DFT results

Calculations on ordered ZnTe$_{0.75}$S$_{0.25}$ (P-43m) with PET-MAD-S 1.6 (machine-learned potential) yield a mean atomic volume of 26.1 Å^3/atom.
Calculations on AlRuTi (I4mm) with MACE-MPA-0 (machine-learned potential) yield a mean atomic volume of 14.8 Å^3/atom.
With GGA-PBEsol, we obtain for Cu$_{2}$Ga (I4/mmm) a mean atomic volume of 12.4 Å^3/atom.
As measured, Pd (Fm-3m) has a volume of 14.71 Å³/atom (diffraction). With GGA-PBE, we obtain for fcc Pd a mean atomic volume of 15.3 Å^3/atom.
Experiment gives unstrained MgS (Fm-3m) a volume of 17.61 Å³/atom (diffraction). Calculations on rock-salt MgS (uniaxially strained by -3% along [110]) with GGA-PBE yield a mean atomic volume of 17.5 Å^3/atom.
Calculations on In$_{3}$Pt$_{2}$ (P-3m1) with WC yield a mean atomic volume of 19.9 Å^3/atom.
In the lab, unstrained ZrC (Fm-3m) shows a volume of 12.98 Å³/atom (298 K, diffraction). Calculations on rock-salt ZrC (Fm-3m) (+0.75% biaxial strain in the (001) plane) with rev-vdW-DF2 yield a mean atomic volume of 13.0 Å^3/atom.
Calculations on ordered Ge$_{0.25}$Si$_{0.75}$ (P3m1) with Tersoff (force field) yield a mean atomic volume of 20.6 Å^3/atom.
Experiment gives TaSi2 (P6222) a volume of 14.47 Å³/atom (diffraction). Calculations on hexagonal TaSi$_{2}$ with LDA yield a mean atomic volume of 14.0 Å^3/atom.
As measured, unstrained ZnS (F-43m) has a volume of 20.51 Å³/atom (diffraction). With Stillinger-Weber (force field), we obtain for sphalerite (ZnS) (ε$_{biax}$ = +3% in the (001) plane) a mean atomic volume of 20.2 Å^3/atom.
Experiment gives ZrN (Fm-3m) a volume of 11.99 Å³/atom (diffraction). Calculations on cubic ZrN with GGA-PBEsol yield a mean atomic volume of 11.8 Å^3/atom.
Measurements on ReB2 (P63/mmc) at ambient pressure find a volume of 9.08 Å³/atom (diffraction). Calculations on hexagonal ReB$_{2}$ (under an applied pressure of 16 GPa) with GGA-PBE yield a mean atomic volume of 8.8 Å^3/atom.
Experiment gives LiF (Fm-3m) at ambient pressure a volume of 8.17 Å³/atom (diffraction). Calculations on LiF (Fm-3m) (under an applied pressure of 4.5 GPa) with PBE+D3 yield a mean atomic volume of 7.7 Å^3/atom.
Calculations on Ru$_{3}$NbTi$_{2}$ (P4/mmm) with GGA-PBE yield a mean atomic volume of 15.1 Å^3/atom.
In experiments on unstrained ZrAs (P63/mmc), the volume is 20.16 Å³/atom (diffraction). Calculations on TiP-type ZrAs (ε$_{biax}$ = +2% in the (0001) plane) with r²SCAN yield a mean atomic volume of 21.0 Å^3/atom.
Experimentally, unstrained SiC (F-43m) has a volume of 10.35 Å³/atom (diffraction). Calculations on 3C-SiC (F-43m) (uniaxially strained by -2% along [110]) with PET-MAD-S 1.6 (machine-learned potential) yield a mean atomic volume of 10.2 Å^3/atom.
In the lab, CaFCl (P4/nmm) at ambient pressure shows a volume of 17.23 Å³/atom (diffraction). With r²SCAN, we obtain for rorisite (CaFCl) (P4/nmm) (under an applied pressure of 2 GPa) a mean atomic volume of 16.6 Å^3/atom.
As measured, Ba (Im-3m) has a volume of 63.44 Å³/atom (300 K, diffraction). With GGA-PBE, we obtain for Ba (Fm-3m) a mean atomic volume of 64.5 Å^3/atom.
Experiment gives TlSbTe2 (R-3m) a volume of 32.93 Å³/atom (diffraction). With GGA-PBEsol, we obtain for TlSbTe$_{2}$ (R-3m) a mean atomic volume of 32.4 Å^3/atom.
As measured, unstrained BaCO3 (Pnma) has a volume of 15.19 Å³/atom (diffraction). With r²SCAN, we obtain for BaCO3 (R3m) (+3% uniaxial strain along [0001]) a mean atomic volume of 15.2 Å^3/atom.
With GGA-PBEsol, we obtain for Li2CuGe (F-43m) a mean atomic volume of 12.7 Å^3/atom.
Calculations on InCuAg$_{2}$ (I-4m2) with PET-MAD-S 1.6 (machine-learned potential) yield a mean atomic volume of 16.8 Å^3/atom.
In experiments on ScF3 (Pm-3m), the volume is 16.15 Å³/atom (300 K, diffraction). Calculations on cubic ScF$_{3}$ with r²SCAN yield a mean atomic volume of 16.5 Å^3/atom.
As measured, C (Fd-3m) at ambient pressure has a volume of 5.67 Å³/atom (323 K, diffraction). Calculations on cubic diamond (C) (under an applied pressure of 16 GPa) with PET-OMat-S (machine-learned potential) yield a mean atomic volume of 5.5 Å^3/atom.
Experiment gives GaN (P63mc) a volume of 11.52 Å³/atom (diffraction). With GFN1-xTB (tight binding), we obtain for zinc-blende GaN (F-43m) a mean atomic volume of 12.9 Å^3/atom.
Measurements on unstrained BAs (F-43m) find a volume of 13.63 Å³/atom (diffraction). With LDA, we obtain for cubic BAs (F-43m) (ε$_{biax}$ = +2.4% in the (110) plane) a mean atomic volume of 13.8 Å^3/atom.
Calculations on hexagonal LaCl3 (P63/m) (-4.5% biaxial strain in the (0001) plane) with PET-OMat-S (machine-learned potential) yield a mean atomic volume of 25.9 Å^3/atom.
With GGA-PBEsol, we obtain for In$_{2}$NAs (R3m) a mean atomic volume of 21.2 Å^3/atom.
Calculations on cubic perovskite CdCsF3 (Pm-3m, No. 221) (+1% biaxial strain in the (001) plane) with r²SCAN yield a mean atomic volume of 18.3 Å^3/atom.
When CuLaO2 (R-3m) is measured, the volume is 18.10 Å³/atom (diffraction). With LDA, we obtain for CuLaO$_{2}$ (C2/m) a mean atomic volume of 17.3 Å^3/atom.
When unstrained PdCu (Pm-3m) is measured, the volume is 13.34 Å³/atom (diffraction). Calculations on B2 PdCu (Pm-3m) (+2% uniaxial strain along [110]) with GGA-PBE yield a mean atomic volume of 13.8 Å^3/atom.
With PET-MAD-S 1.6 (machine-learned potential), we obtain for TaNb$_{2}$CN$_{2}$ (P3m1) a mean atomic volume of 11.1 Å^3/atom.